Within G₀W₀@r2SCAN, rutile-type ZrO2 [P42/mnm] is found to have a calculated target G0W0 bandgap for the scissors-shifted spectrum of 5.65 eV and a calculated G₀W₀ gap of 5.65 eV. Experimentally, ZrO2 (phase not stated) has a band gap of 5.8 eV (indirect). Within phonons at Γ and the response to a field (r2SCAN), GeSnTe2 [R3m] (temperature: 900, bands: hse06, carriers: holes, doping: 19) is found to have a static relative permittivity supplied to AMSET of 90.3 and an effective phonon energy for polar optical scattering of 17 meV. Within DFT-HSE06, wurtzite GaSb [P63mc] is found to have a calculated direct gap E_g^dir of 0.71 eV. Measurements on GaSb (P63mc) find a band gap of 0.84 eV (nanostructure, monochromated valence EELS onset). CdB4N4 [P-6m2] was studied in r2SCAN, from the optical spectrum, where its ħω_p (Drude) equals 3.26 eV. CuZnAuSiTe4 [I-4] (temperature: 600, bands: hse06, carriers: holes, doping: 19) was studied in r2SCAN's bands fitted to HSE06's (with spin-orbit coupling), where its HSE06+SOC band gap of the bands used equals 0.92 eV. Ga6La4O15 [Cm] was studied in DFT-r2SCAN, where its hydrostatic piezoelectric coefficient d_h equals 8.6 pC/N, its maximum shear piezoelectric coefficient equals 16.9 pC/N and its highest piezoelectric coupling k² for thickness-shear vibration equals 4.7 %. AgAlGa [F-43m] (spin-orbit: if heavy) was studied in DFT-r2SCAN, where its logarithmic moment ω_log of the Eliashberg spectral function at the r2SCAN level, after any spin-orbit correction equals 7.6 meV, its r2SCAN London penetration depth λ_L in the clean limit, including any SOC correction equals 32 nm, its r2SCAN superconducting coherence length in the clean limit, including any spin-orbit correction equals 410 nm, its r2SCAN pairing gap variation over the Fermi surface, with spin-orbit correction if any equals 33 % and its λ⟨ω²⟩ (r2SCAN, with any SOC correction) equals 153 meV². Within DFT-r2SCAN, Ba2NbO6Sb [R3] (remark: without LO-TO splitting) is found to have a top zone-centre optical mode of 795 1/cm.